PBE+U gives CuMn2Ba2O5 [Cmmm] a cell volume per atom of 16.6 Å³/atom.
CHGNet 0.3.0 (machine-learned potential) predicts that Nb2C [P-3m1] (at 6 GPa) has a cell volume per atom of 13.9 Å³/atom.
SevenNet-l3i5 (machine-learned potential) predicts that In2GaP2Bi [P3m1] has a cell volume per atom of 28.4 Å³/atom.
PET-OMat-S (machine-learned potential) gives CaBe3O4 [I-42m] a cell volume per atom of 9.0 Å³/atom.
DFT (PBEsol) gives Si3Ge5 [P-43m] a cell volume per atom of 21.6 Å³/atom.
DFT-LDA gives aluminum antimonide [P6_3/mmc] a cell volume per atom of 22.6 Å³/atom. Experiment gives AlSb (F-43m) a volume of 28.86 Å³/atom (diffraction).
r2SCAN meta-GGA predicts that dhcp Pd [P63/mmc] has a cell volume per atom of 15.0 Å³/atom. When Pd (Fm-3m) is measured, the volume is 14.75 Å³/atom (diffraction).
DFT (PBEsol) gives NiRuSi2 [P2_1] (biaxially strained by -2.4% in the (001) plane) a cell volume per atom of 11.7 Å³/atom.
AM05 gives L12 MgAg3 [Pm-3m] a cell volume per atom of 17.3 Å³/atom. As measured, it has a volume of 17.34 Å³/atom (diffraction).
DFT (PBEsol) gives Mn2LuSb2 [P-3m1] a cell volume per atom of 22.1 Å³/atom.
revTPSS predicts that Ge3Si [P6_3mc] (biaxially strained by -2.4% in the (0001) plane) has a cell volume per atom of 21.4 Å³/atom.
DFT (PBE) gives CdZnTe2 [R3m] a cell volume per atom of 32.8 Å³/atom.
DFT (PBEsol) gives NbSeF2 [P4/mmm] a cell volume per atom of 20.2 Å³/atom.
PET-OMat-S (machine-learned potential) gives GeSiO4 [F-43m] a cell volume per atom of 19.2 Å³/atom.
r2SCAN meta-GGA predicts that lithium oxide [Fm-3m] (at a pressure of 4.5 GPa) has a cell volume per atom of 7.6 Å³/atom. Measurements on Li2O (Fm-3m) at ambient pressure find a volume of 8.19 Å³/atom (diffraction).
rev-vdW-DF2 gives MoTiSnTe6 [Cm] (biaxially strained by -1% in the (001) plane) a cell volume per atom of 27.0 Å³/atom.
PET-MAD-S 1.6 (machine-learned potential) gives chalcopyrite silver aluminum selenide (biaxially strained by +3% in the (110) plane) a cell volume per atom of 25.4 Å³/atom. In the lab, unstrained AgAlSe2 (I-42d) shows a volume of 23.83 Å³/atom (diffraction).
DFT-LDA predicts that Sn4S5Se3 [Cm] (Cm ordered phase, 54% dissimilar pairs) has a cell volume per atom of 23.2 Å³/atom.
DFT (PBE) predicts that ZrGe2SiO8 [Pmmm] has a cell volume per atom of 10.3 Å³/atom.
DFT-LDA predicts that TiTaMoSi6 [P2] has a cell volume per atom of 13.5 Å³/atom.
PET-MAD-S 1.6+D3(BJ) (machine-learned potential) predicts that InBNP [P3m1] (biaxially strained by -2.4% in the (0001) plane) has a cell volume per atom of 13.2 Å³/atom.
DFT (PBEsol) predicts that Ge2N2O [Cmc2_1] (biaxially strained by -1.2% in the (100) plane) has a cell volume per atom of 13.7 Å³/atom. Experiment gives unstrained Ge2N2O (Cmc21) a volume of 13.68 Å³/atom (diffraction).
PET-OMat-S (machine-learned potential) gives ZrHf2SiO8 [Pmm2] a cell volume per atom of 10.9 Å³/atom.
revTPSS predicts that Bi3Lu4P [Pm-3m] has a cell volume per atom of 27.1 Å³/atom.